Simulation summary

When NbRh3 [Pm-3m] is calculated with vdW-DF3-opt2, the shear modulus (isotropic average) is 157 GPa, the isotropic Young's modulus is 393 GPa, the aggregate Poisson's ratio is 0.256, the elastic modulus C11 is 424 GPa, the elastic modulus C12 is 191 GPa and the elastic modulus C13 is 191 GPa. When AuIn2 [Fm-3m] is calculated with revPBE, the V/N is 25.7 Å³ per atom. In experiments on it, the volume is 22.91 Å³/atom (diffraction). We ran HSE06+D3 on zirconium trisulfide [P2_1/m] (remark: the highest polar mode's) and found that its transverse optical phonon frequency at the Γ point is 553 cm^-1. When Heusler Rh2MnSn is calculated with vdW-DF-cx (remark: in its own antiferromagnetic order), the net magnetic moment μ is 0.00 μB per atom. Experimentally, it has a saturation moment per atom of 0.775 μB (L2_1). When C14 Laves phase NbFe2 [P6_3/mmc] is calculated with revPBE+D3, the lattice parameter a is 4.706 Å and the unit-cell parameter c is 7.751 Å. Experiment gives it a = 4.843, c = 7.9 Å (300 K, powder XRD). When beta-manganese monoboride is calculated with r2SCAN+rVV10, the Mn spin moment is 2.14 μB. When zinc-blende aluminum phosphide [F-43m] is calculated with HSE06 hybrid DFT, the calculated VBM–CBM gap is 2.29 eV. Experimentally, it has a band gap of 2.43 eV (zinc blende, 298 K). We ran r2SCAN+D3 on monoclinic tungsten dioxide [P2_1/c] and found that its lattice parameter a is 5.549 Å, its lattice constant b is 4.904 Å, its unit-cell parameter c is 5.659 Å and its lattice parameter β is 120.77 °. In experiments on WO2 (P21/c), a = 4.86, c = 2.77 Å (distorted rutile, rutile-type tetragonal cell of distorted structure, on the paper's own axes). We ran B3LYP on Heusler Ni2TiGa and found that its net magnetic moment μ is 0.17 μB per atom. When orthorhombic Sb2Se3 [Pnma] is calculated with PET-OMATPES (a learned potential that was trained on r2SCAN), at its own relaxed structure and not DFT's, the E_form is -0.29 eV per atom. Experiment gives it a formation enthalpy of -127.6 kJ/mol, or -0.2645 eV/atom (orthorhombic, 298 K). When LiBa4Ga5Se12 [P-42_1c] (at the r2SCAN+rVV10 geometry) is calculated with HISS, the calculated smallest valence-to-conduction band separation at the same k-point is 3.34 eV. We ran vdW-DF3-opt2 on lanthanum hexaboride [Pm-3m] and found that its E_form is -0.57 eV per atom. In the lab, it shows a formation enthalpy of -400 kJ/mol, or -0.592 eV/atom (cubic hexaboride). We ran vdW-DF-cx on Ti2AlN [P6_3/mmc] and found that its V/N is 12.9 Å³ per atom. When NaCrSi2O6 [C2/c] is calculated with DFT (PBEsol), the Cr spin moment is 2.31 μB. Experiment gives it an ordered moment of 2.3 μB (for Cr). When scheelite-type hafnium germanate is calculated with r2SCAN+D3, the lattice parameter a is 4.845 Å and the unit-cell parameter c is 10.487 Å. In the lab, it shows a = 4.862, c = 10.497 Å (diffraction). When bismuth telluroiodide [P3m1] is calculated with vdW-DF2, the E_form is -0.37 eV per atom. Experiment gives it a formation enthalpy of -82.58 kJ/mol (298 K, EMF data of Aliev and Babanly 2008). We ran PET-OMat (a learned potential that was trained on PBE), at its own relaxed structure and not DFT's on FeSi-type OsSi [P213] and found that its V/N is 13.8 Å³ per atom. As measured, it has a volume of 13.22 Å³/atom (diffraction). We ran r2SCAN0 on zirconium tin carbide MAX phase [P6_3/mmc] and found that its incompressibility is 141 GPa. When CsYHgSe3 [Cmcm] is calculated with rVV10, the V/N is 31.9 Å³ per atom. Measurements on it find a volume of 30.65 Å³/atom (153 K, diffraction). We ran revPBE+D3 on Ru2VSi [Fm-3m] (remark: in its own antiferromagnetic order) and found that its net magnetic moment μ is 0.00 μB per atom. When Th3P4-type La3Se4 is calculated with r2SCAN meta-GGA, the atomisation energy per atom is 5.44 eV per atom. We ran HSE06+D3 on CaMn2O4 marokite and found that its lattice parameter a is 3.129 Å, its lattice constant b is 9.886 Å and its unit-cell parameter c is 9.606 Å. Measurements on it find a = 3.155, b = 9.988, c = 9.677 Å (293 K, diffraction, on the paper's own axes). When tiemannite (mercury selenide) is calculated with vdW-DF-cx, the shear modulus (isotropic average) is 12.0 GPa, the isotropic Young's modulus is 33.3 GPa, the aggregate Poisson's ratio is 0.387, the elastic modulus C11 is 57.2 GPa, the elastic modulus C12 is 45.3 GPa and the elastic modulus C13 is 45.3 GPa. In the lab, it shows a shear modulus of 14.8 GPa (isotropic average of measured elastic constants), a Poisson's ratio of 0.361 (isotropic average of measured elastic constants), a C11 of 61 GPa (cubic) and a C12 of 44 GPa (300 K). We ran HSE06 hybrid DFT on KClO4 [Pnma] and found that its ε∞ is 2.07.